Calculated properties

wurtzite aluminum monophosphide, [1-100] axis strained uniaxially by -2% by GFN1-xTB (tight binding) => lowest q = 0 optical phonon frequency ν_opt (minus sign if imaginary) 91.73 cm⁻¹
ZnPtO3 [Cmcm], at 2 GPa by r2SCAN meta-GGA => first-shell Zn bond distance (max.) 2.031 Å, volume change -1.188 %
Al2NP [R3m, no. 160] by MACE-MPA-0 (machine-learned potential) => V/N 15.2 Å3/atom
C2Si3 [Cm, no. 8] by DFT (PBEsol) => D_calc 3.018 g cm⁻³, avg. NN distance rNN 1.835 Å, unit-cell parameter a 17.09 Å, lattice parameter b 3.140 Å, lattice parameter c 4.608 Å, cell angle beta (conventional cell) 105.5 degrees
silicon(IV) oxide [Ima2, no. 46], [100] axis strained uniaxially by -1% by PET-OMAD-S (machine-learned potential) => V/N 18.2 Å3/atom [measured: unstrained SiO2 (P3221): volume 12.55 Å³/atom (diffraction)]
Pb2SbTaS6 [C2/m, no. 12] by DFT (PBE) => formation energy from the elements -0.50 eV atom⁻¹
MgPbSeTe [R3m, no. 160] by PET-OMat-S (machine-learned potential) => lowest q = 0 optical phonon frequency ν_opt (minus sign if imaginary) 58.11 cm⁻¹
Hg2MnS3 [I-4m2, no. 119], ε_biax = +1.5% in the (100) plane, all other strains zero by DFT (PBEsol) => net magnetic moment μ 0.00 μ_B/atom
FeNbAs2Cl2 [P-6m2], +1% biaxial strain in the (0001) plane by PBE+D3(BJ) => V/N 18.0 Å3/atom
NbTaCu2O6 [R3, no. 146] by MACE-MPA-0 (machine-learned potential) => V/N 11.5 Å3/atom
CuAgRbBr4 [P42/mmc, no. 131], -2% biaxial strain parallel to (100) by PET-OMat-S (machine-learned potential) => V/N 36.0 Å3/atom
SnCo6GeC2 [P4/mmm, no. 123] by DFT (PBEsol) => calculated VBM–CBM gap 0.00 eV
VTiO3 [R3c, no. 161] by DFT-LDA => calculated VBM–CBM gap 0.21 eV
Pd2Te2SeS [P3m1, no. 156], P3m1 ordered phase, 50% dissimilar pairs by r2SCAN meta-GGA => calculated VBM–CBM gap 0.00 eV
wurtzite MgTe [P63mc], +1.2% biaxial strain in the (0001) plane by PET-MAD-S 1.6 (machine-learned potential) => V/N 34.3 Å3/atom [measured: unstrained MgTe (P63mc): volume 33.00 Å³/atom (diffraction)]
FeCo [Cmmm, no. 65] by DFT (PBE) => net magnetic moment μ 2.19 μ_B/atom [measured: FeCo (CsCl type (B2), Pm-3m): saturation moment per atom 2.35 μB (atomically ordered)]
SnSiO4 [F-43m, no. 216] by MACE-MPA-0 (machine-learned potential) => G_VRH 25.42 GPa, Young's modulus (Voigt–Reuss–Hill average) 70.34 GPa, elastic constant C11 117.0 GPa, elastic constant C12 92.66 GPa, elastic constant C44 41.38 GPa, isotropic Poisson ratio (VRH) 0.384
Cd2Hf [P63/mmc, no. 194], -1% biaxial strain parallel to (0001) by DFT (PBEsol) => out-of-plane strain normal to (0001) 0.759 %
Al2Ti4CO [P-3m1, no. 164] by SCAN => D(EF) 0.369 states/eV per atom
ZrSc2As2Se2 [Pmmm, no. 47], +2% biaxial strain parallel to (001) by PET-OMAD-S (machine-learned potential) => E_strain 11.56 meV atom⁻¹, half-trace of the in-plane stress tensor (compression negative) 4.079 GPa
PtSnS4 [P2/m, no. 10] by DFT-LDA => calculated VBM–CBM gap 0.57 eV
lithium iodate [P63, no. 173], [0001] axis strained uniaxially by +1% by DFT (PBEsol) => E_strain 0.105 meV atom⁻¹, σ_uniaxial (tensile > 0) 0.582 GPa
rock-salt GeS [Fm-3m], at 15 GPa by DFT (PBEsol) => unit-cell parameter a 5.070 Å, D_calc 5.336 g cm⁻³, avg. NN distance rNN 2.535 Å, distance from germanium to the closest atom in its first coordination shell 2.535 Å, first-shell Ge bond distance (max.) 2.535 Å, volume change -14.25 % [measured: GeS (amorphous) at ambient pressure: density 3.31 g/cm³ (freshly precipitated powder)]
Co3Ti3GeSi2 [P-62m, no. 189] by DFT (PBE) => unit-cell parameter a 6.045 Å, lattice parameter c 3.774 Å, D_calc 6.245 g cm⁻³, avg. NN distance rNN 2.418 Å